First-principles data

Sn3SiO8 (Cmmm), +3% biaxial strain in the (100) plane / PBE+D3(BJ) / atomic volume 11.9 A^3/atom
BN (P6̄m2) / LDA / bulk modulus B_0 146 GPa; vs experimental value: BN (zincblende, F-43m): bulk modulus = 387 GPa (X-ray diffraction under pressure)